Within a Pourbaix diagram (r²SCAN, with tabulated energies of ions and oxides), TaW8 (I4/mmm) (pH: 0) is found to have an energy above the Pourbaix hull at pH = 0 and E = 0.34 V of 2.86 eV atom⁻¹, a fraction of non-O, non-H atoms dissolved or released as gas at pH 0 and 0.34 V of 0.00 % and a PBR based on oxygen-containing solid products (pH 0, 0.34 V) of 3.3. WCoB (Pnma) (pH: 0) was studied in a Pourbaix diagram (r²SCAN, with tabulated energies of ions and oxides), where its energy above the Pourbaix hull at pH = 0 and E = 0.34 V equals 2.37 eV atom⁻¹, its fraction of non-O, non-H atoms dissolved or released as gas at pH 0 and 0.34 V equals 67 % and its PBR based on oxygen-containing solid products (pH 0, 0.34 V) equals 1.8.